We ran DFT-r2SCAN on Ba(OH)Br in Pnma and found that its average volume per atom is 22.0 Å³ per atom.
We ran r2SCANh on CaSbO2I in Cmcm, orthorhombic and found that its average volume per atom is 20.5 Å³ per atom.
In the lab, BaMnGaF7 (C2/c) shows a volume of 13.45 Å³/atom (293 K, diffraction). When BaMnGaF7 in C2/c, monoclinic is calculated with r2SCAN+U, the average volume per atom is 13.3 Å³ per atom.
We ran DFT-HSE06 on Ba3FeO5 in Pnma, orthorhombic and found that its average volume per atom is 17.6 Å³ per atom.
In experiments on FeNbO4 (P2/c), the volume is 10.82 Å³/atom (diffraction). When wolframite-type iron(III) niobate is calculated with DFT-r2SCAN, the average volume per atom is 10.9 Å³ per atom.
In experiments on LaNiGa (P21/c), the volume is 20.64 Å³/atom (diffraction). When LaNiGa in Pnma is calculated with DFT-r2SCAN, the average volume per atom is 19.6 Å³ per atom.
We ran r2SCAN+rVV10 on Rb2K2OBr2 in I4/mmm, tetragonal and found that its average volume per atom is 32.2 Å³ per atom.
Measurements on Sc3OsC4 (Immm) find a volume of 11.51 Å³/atom (293 K, diffraction). When Sc3OsC4 in Immm, orthorhombic is calculated with DFT-r2SCAN, the average volume per atom is 11.5 Å³ per atom.
When sodium lanthanum oxide in R-3m, rhombohedral is calculated with DFT-HSE06, the average volume per atom is 16.1 Å³ per atom.
When CaFeOSe in Cmc2_1, orthorhombic is calculated with DFT-r2SCAN, the average volume per atom is 18.8 Å³ per atom.
We ran DFT-r2SCAN on Cu2GeTeS2 in Cc, monoclinic and found that its average volume per atom is 20.8 Å³ per atom.
When Sr2Ni5Cu12 in R-3m is calculated with DFT-r2SCAN, the average volume per atom is 13.6 Å³ per atom.
When DyNiGe in Pnma, orthorhombic is calculated with DFT-r2SCAN, the average volume per atom is 17.5 Å³ per atom.
Experimentally, NbRu (P4/mmm) has a volume of 15.21 Å³/atom (diffraction). We ran r2SCAN+rVV10 on NbRu in P4/mmm, tetragonal and found that its average volume per atom is 15.7 Å³ per atom.
We ran DFT-HSE06 on InV2O6 in C2/m and found that its average volume per atom is 11.5 Å³ per atom.
When ZnAlAsSe in Pmm2, orthorhombic is calculated with DFT-r2SCAN, the average volume per atom is 22.8 Å³ per atom.
We ran DFT-r2SCAN on Cu2MoSe4 in I-42m, tetragonal and found that its average volume per atom is 24.5 Å³ per atom.
When Ba2MgFe2B2P4O18 in P1, triclinic is calculated with r2SCAN+U, the average volume per atom is 12.1 Å³ per atom.
We ran DFT-r2SCAN on Nb2Ni3Ge in P6_3/mmc, hexagonal and found that its average volume per atom is 13.3 Å³ per atom.
When AgInS2 (I-42d) is measured, the volume is 24.16 Å³/atom (diffraction). We ran DFT-HSE06 on chalcopyrite silver indium sulfide in I-42d, tetragonal and found that its average volume per atom is 24.8 Å³ per atom.
We ran DFT-r2SCAN on Ruddlesden-Popper Na2LaTa2O7 and found that its average volume per atom is 13.5 Å³ per atom.
We ran r2SCAN+rVV10 on SrSi7N10 in Pc and found that its average volume per atom is 11.7 Å³ per atom.
We ran DFT-r2SCAN on Li4InF7 in F-43m and found that its average volume per atom is 12.7 Å³ per atom.
We ran DFT-r2SCAN on Ba3CaO4 in Amm2, orthorhombic and found that its average volume per atom is 20.1 Å³ per atom.